Computed values

| Compound | Space group | System | experiment | Theory | Remark | Result |
|---|---|---|---|---|---|---|
| monoclinic GeSi2N4 | Pm, No. 6 | (100) in-plane biaxial strain of -1.6% | - | HSE06@PBE | - | calculated band-gap energy 5.07 eV |
| MnFeP2Se6 | - | sheet, on the lattice of MnFeP2S6 | - | r²SCAN | - | ionization energy 4.89 eV |
| tetragonal SnTaSr2O6 | P4/mmm, No. 123 | - | - | SevenNet-0 (machine-learned potential) | - | volume per atom 13.9 Å³/atom |
| tetragonal AlIn2P3 | I-4m2, No. 119 | - | - | GW (G0W0 from PBE) | - | calculated band-gap energy 1.79 eV |
| ScAlN2 | P4/mmm | - | - | GGA-PBEsol | - | single-crystal elastic constant C33 404.6 GPa; single-crystal elastic constant C44 201.3 GPa |
| Ba2TiVO6 | C2/c | - | - | PBE+U | - | formation energy -3.21 eV per atom |
| orthorhombic AlIn4P5 | Imm2, No. 44 | under 8 GPa | Al0.2In0.8P (P63mc): band gap = 1.8 eV (nanostructure, 300 K, broad cathodoluminescence peak assigned to the shell) | HSE06@PBE | - | calculated band-gap energy 2.13 eV |
| monoclinic PtSnS2Se2 | P2/m, No. 10 | - | - | rev-vdW-DF2 | doubtful | electron effective mass m* 0.66 mₑ |